Calculated properties

FeCoF6 (P2_1/c), transition: Curie; r²SCAN+U fit to orders; paramagnetic Curie temperature θ_p by total-energy mapping of magnetic orders -607 K; magnon band width W_mag (fit to spin configurations) 79 meV
Rb2MgCrF6 (P4/mmm), transition: Néel; r²SCAN+U fit to orders; paramagnetic Curie temperature θ_p by total-energy mapping of magnetic orders -20 K
VOF (Pmn2_1), transition: Curie; PBE+U fit to orders; paramagnetic Curie temperature θ_p by total-energy mapping of magnetic orders 392 K; magnon band width W_mag (fit to spin configurations) 177 meV; spin-wave stiffness constant from a fit to the energies of magnetic configurations 115 meV Å² [experimental value: VOF (rutile, P42/mnm): Curie-Weiss temperature = -10 K]
FeMnF5 (C2/c), transition: Curie; r²SCAN+U fit to orders; paramagnetic Curie temperature θ_p by total-energy mapping of magnetic orders -446 K
Fe2RbCl6 (P-6m2), transition: Néel; r²SCAN+U fit to orders; paramagnetic Curie temperature θ_p by total-energy mapping of magnetic orders 799 K
Mn4As2Te (R-3m), transition: Néel; r²SCAN+rVV10 fit to orders; paramagnetic Curie temperature θ_p by total-energy mapping of magnetic orders -1525 K; magnon band width W_mag (fit to spin configurations) 122 meV; spin-wave speed c from a spin model fitted to the energies of magnetic orderings 24.4 km s⁻¹
Mn2FeSbO6 (R3), transition: Curie; r²SCAN+rVV10 fit to orders; paramagnetic Curie temperature θ_p by total-energy mapping of magnetic orders -1021 K; magnon band width W_mag (fit to spin configurations) 126 meV [experimental value: Mn2FeSbO6 (P21/c): Curie-Weiss temperature = -180 K (roughly, fitted between 300 and 500 K, from the magnetic susceptibility, on a polycrystal)]
FeOF (Cm), transition: Curie; r²SCAN+U fit to orders; paramagnetic Curie temperature θ_p by total-energy mapping of magnetic orders -1145 K; magnon band width W_mag (fit to spin configurations) 100 meV